Simulation summary

* Al1 As4 Cu1 Ge1 Si1 (I4̄, #82), wavelength: 193: HSE06 with independent particles α_HSE06(193 nm) 173.59 per μm, ε∞ (HSE06-IPA) 10.97
* Ba2 O9 Re2 (Pnma, #62), gap: G0W0: the Bethe-Salpeter equation (on r2SCAN's bands) Eb^BSE (lowest singlet exciton) 1.310 eV, E(first bright exciton) − E(S1) 304 meV, E(first non-dark singlet) − E(S1) 177 meV, exciton singlet–triplet splitting 922.7 meV
* La1 P1 (P6₃/mmc, #194): r2SCAN meta-GGA incompressibility 75 GPa [observed: La1 P1 (Fm-3m): bulk modulus = 67 GPa]
* ZrSi (I41/amd): r2SCAN meta-GGA volume 17.6 Å³/atom [observed: ZrSi (Cmcm): volume = 17.49 Å³/atom (diffraction)]
* SiC3 (P42/nmc): r2SCAN meta-GGA incompressibility 145 GPa
* BiTiWO6 (F-43m): r2SCAN meta-GGA total magnetic moment per atom 0.00 μ_B/atom
* (011̄1) Ba1 Bi2 Mg2 surface (P3̄m1, #164): r2SCAN meta-GGA E_surf 0.36 J m-2
* In2 S2 Te3 (C2/m, #12), temperature: 300: Boltzmann equation in PET-MAD, on a structure that the potential relaxed and DFT didn't average κL at 300 K (MLIP, BTE) 2.41 W m⁻¹ K⁻¹, BTE-calculated κ_latt in the direction of easiest heat flow at 300 K (ML interatomic potential) 6.09 W m⁻¹ K⁻¹, MLIP-BTE phonon thermal conductivity at 300 K, minimised over all directions 0.35 W m⁻¹ K⁻¹, anisotropy factor κ_lat(max)/κ_lat(min) at T = 300 K from the BTE with MLIP force constants 17.37, average lattice thermal conductivity without isotope scattering at 300 K from the Boltzmann transport equation with a machine-learned interatomic potential 2.44 W m⁻¹ K⁻¹, mode-averaged relative phonon linewidth ⟨Γ/ω⟩ (MLFF + BTE, 300 K) 2.50 %
* Mo9Si7 (I-42m): r2SCAN meta-GGA shear modulus G 115 GPa, elastic modulus (E) 297 GPa
* Cs2Au6Br (P-3), (2-1-17) surface: r2SCAN+rVV10 E_surf 0.64 J m-2
* As3 P4 Si4 Sn3 (P6̄, #174), temperature: 300: r2SCAN+rVV10 r2SCAN-BTE orientationally averaged lattice thermal conductivity at 300 K in the isotopically pure limit 32.46 W m⁻¹ K⁻¹, r2SCAN BTE 4ph share of heat-carrying phonon scattering at T = 300 K 15.8 %, phonon mean-free-path at a normalised accumulated thermal conductivity of 0.5 at 300 K (Peierls–Boltzmann equation, r²SCAN) 182.4 nm
* Mo6 Ti1 V2 (P3̄1m, #162): revTPSS total magnetic moment per atom 0.00 μ_B/atom
* PbSn2Ge2Te3SeS (R3m): r2SCAN+rVV10 volume 27.8 Å³/atom
* Bi3Rh3O11 (P-3m1): r2SCAN, with independent particles optical constant k of the film at 248 nm 1.94, index of refraction of the film at 248 nm 2.65
* ZnVN2 (I-42d): r2SCAN meta-GGA enthalpy of formation -0.69 eV atom⁻¹
* tetragonal PbTeO₃: DD-RSH-CAM with spin-orbit coupling theoretical bandgap difference (lowest direct − fundamental, DD-RSH-CAM) 0.18 eV
* Cu1 La2 Se1 Si1 (P6₃/mmc, #194), spin-orbit: if heavy: r2SCAN meta-GGA line resistivity at 8 nm linewidth and 300 K (square cross-section, r2SCAN with any spin-orbit coupling correction) 63.2 uOhm cm
* Hf1 O3 Rb2 (Pnma, #62): r2SCAN0 theoretical smallest direct gap 5.41 eV, theoretical density 4.81 g/cm³, E_hull (compound itself excluded from the hull) 92 meV/atom
* (112̄0) H1 Hf1 Lu1 O3 surface (R3m, #160): r2SCAN meta-GGA E_surf 1.34 J m-2
* (100) B4 Hf1 Sc1 surface (C2/m, #12): GGA-PBEsol E_surf 3.04 J m-2
* Ba4 Bi2 Cd1 O12 Zn1 (R3̄m, #166): r2SCAN+rVV10, from the Fermi surface average plasma frequency ωp 2.18 eV
* Ru1 Se1 Te1 (Pca2₁, #29): HSE06 hybrid DFT theoretical band gap Eg 0.94 eV
* Al2SiO5 (R32), temperature: 300: Boltzmann equation in PET-MAD, on a structure that the potential relaxed and DFT didn't average κL at 300 K (MLIP, BTE) 21.08 W m⁻¹ K⁻¹, BTE-calculated κ_latt in the direction of easiest heat flow at 300 K (ML interatomic potential) 21.32 W m⁻¹ K⁻¹, MLIP-BTE phonon thermal conductivity at 300 K, minimised over all directions 20.59 W m⁻¹ K⁻¹, anisotropy factor κ_lat(max)/κ_lat(min) at T = 300 K from the BTE with MLIP force constants 1.04, average lattice thermal conductivity without isotope scattering at 300 K from the Boltzmann transport equation with a machine-learned interatomic potential 21.13 W m⁻¹ K⁻¹, mode-averaged relative phonon linewidth ⟨Γ/ω⟩ (MLFF + BTE, 300 K) 0.83 % [observed: Al2SiO5 (sillimanite, Pnma): thermal conductivity = 9.09 W/(m K) (polycrystal, 298 K)]
* As5 Cs6 In3 (Cmce, #64): r2SCAN+rVV10 theoretical density 4.84 g/cm³, E_coh 2.58 eV atom⁻¹
* Se2 Sn1 (I4̄2d, #122): r2SCANh volume 32.4 Å³/atom [observed: Se2 Sn1 (P-3m1): volume = 25.74 Å³/atom (diffraction)]
* Zn2SbAs (Pca21), temperature: 600, bands: hse06, carriers: holes, doping: 19: strained cells' levels (r2SCAN, without spin-orbit coupling) hole deformation potential 1.8 eV
* NBrO3 (P212121), element: N, hole: whole: r2SCAN meta-GGA energy of the first peak relative to the first inflection point 0.4 eV
* GeSb4SiO7(BO3)2 (P1): HSE06 hybrid DFT theoretical band gap Eg 5.10 eV
* As2 Pb1 Te4 (C2/c, #15): HSE06 hybrid DFT theoretical band gap Eg 0.98 eV
* Ga1 In1 Se3 (P6₁, #169): r2SCAN+rVV10 volume 26.5 Å³/atom
* Hg1 S2 Tl2 (I4/mmm, #139): HSE06 hybrid DFT theoretical band gap Eg 0.78 eV
* Be2 Ni1 Ru1 (Fm3̄m, #225), spin-orbit: if heavy: r2SCAN meta-GGA logarithmically averaged phonon energy ħω_log 20.0 meV, intrinsic London penetration depth from r²SCAN, with any correction for spin-orbit coupling 32 nm, clean-limit coherence length (r2SCAN, with any SOC correction) 466 nm, superconducting gap variation across the Fermi surface (r2SCAN, SOC-corrected where applicable) 74 %, λep⟨(ħω)²⟩ in r²SCAN, including any correction for spin–orbit coupling 437 meV²